BiTe<sub>6</sub>Tl<sub>3</sub>Tm<sub>2</sub> [C2/m, #12] by HSE (remark: 4f levels left out) → calculated smallest direct band-gap energy E<sub>g</sub>,dir 1.26 eV
CuNbO<sub>3</sub> [Pnma, #62] by HSE → calculated smallest direct band-gap energy E<sub>g</sub>,dir 1.47 eV, calculated band gap including spin-orbit coupling 1.40 eV; vs measured: CuNbO3 (C2/m): smallest direct gap 2.09 eV (powder, diffuse reflectance); CuNbO3 (phase not stated): band gap 2.0 eV (approximate)
Ag<sub>2</sub>Se [Cmcm, #63] by r²SCAN → calculated smallest direct band-gap energy E<sub>g</sub>,dir 0.93 eV; vs measured: Ag2Se (P212121): band gap 0.2 eV (polycrystal)
CeHPo [P-6m2, #187] by HSE → calculated smallest direct band-gap energy E<sub>g</sub>,dir 2.34 eV
Na3Rh2VSe6 [C2/m] by HSE → calculated smallest direct band-gap energy E<sub>g</sub>,dir 1.63 eV
KAlTiO4 [P31c] by r²SCAN → calculated smallest direct band-gap energy E<sub>g</sub>,dir 4.99 eV
CuFrS<sub>3</sub>Zr [Cmcm, #63] by HSE → calculated smallest direct band-gap energy E<sub>g</sub>,dir 1.52 eV, calculated band gap including spin-orbit coupling 1.52 eV, calculated smallest direct gap including spin–orbit coupling (SOC) 1.52 eV
F<sub>5</sub>O<sub>7</sub>V<sub>4</sub> [P1, #1] by r2SCAN+U → calculated smallest direct band-gap energy E<sub>g</sub>,dir 1.46 eV